Computed values

[evGW0@PBEsol] delafossite CuScO2 in R-3m: calculated minimum direct energy gap = 3.904 eV [experiment: optical gap = 3.88 eV (3-layer polytype, powder, UV-vis absorption spectra)]
[DD-RSH-CAM] trigonal K2FrF3 in P-3m1, +2.4% uniaxial strain along [0001], other dimensions held (remark: doubtful: the differences between the cells may be largely numerical noise or rounding): calculated minimum direct energy gap = 10.97 eV
[HSE06] Rb2PoBr6 in I4/m: calculated minimum direct energy gap = 3.733 eV
[HSE06] monoclinic Ru2Mo in C2/c (remark: doubtful: it includes the strain energy of another functional's geometry): E_f = 0.02 eV/atom
[GAM] orthorhombic Ta2HfCN2 in Immm: N(E) within ~0.2 eV of EF = 0.284 states/eV per atom
[PBEsol] tetragonal NbZrSe4 in I-4m2: lattice parameter a = 5.177 Å, unit-cell parameter c = 10.15 Å, crystal density = 6.107 g/cm3, average nearest-neighbor distance = 2.591 Å, shortest center-to-vertex distance in the Nb coordination polyhedron = 2.592 Å, maximum distance from Nb to its first-shell neighbors = 2.615 Å
[r2SCAN] trigonal SnGeSiO6 in P312 (remark: doubtful): mh* (harmonic average over directions) = 2.989 mₑ
[r2SCAN] rhombohedral Cd2AuNi in R3m (remark: without LO-TO splitting): maximum zone-center phonon frequency (no LO-TO splitting) = 225 cm^-1
[PET-OMat-S (machine-learned potential)] triclinic TlAgNa2Br5Cl in P1: volume = 30.1 Å3/atom
[MVS] orthorhombic NiPtCoMn in Pmmm, -0.75% biaxial strain in the (001) plane: N(E) within ~0.2 eV of EF = 0.890 states/eV per atom, average vF = 3.418 10⁵ m/s, spin polarization near EF = -62.98 %, largest local spin magnetic moment μ_spin = 3.675 μ_B
[r2SCAN] tetragonal Sn2Ru in I4/mcm, +1% biaxial strain in the (110) plane (remark: without LO-TO splitting): maximum zone-center phonon frequency (no LO-TO splitting) = 221 cm^-1
[PBEsol] orthorhombic VSe2 in Pbca: N(E) within ~0.4 eV of EF = 0.650 states/eV per atom, spin polarization near EF = 61.94 %, largest local spin magnetic moment μ_spin = 1.213 μ_B
[rSCAN] LaRhZnGe2 in I-4m2: N(E) within ~0.2 eV of EF = 0.495 states/eV per atom
[PET-MAD-S 1.6 (machine-learned potential)] cubic GaNaFr2F6 in Fm-3m (remark: without LO-TO splitting): maximum zone-center phonon frequency (no LO-TO splitting) = 420 cm^-1
[PET-OMat-S (machine-learned potential)] monoclinic Cd2HgSe3 in Cc: volume = 30.2 Å3/atom
[MACE-MPA-0 (machine-learned potential)] orthorhombic V2B3 in Cmcm: lowest q = 0 optical phonon frequency ν_opt (minus sign if imaginary) = 171.1 cm^-1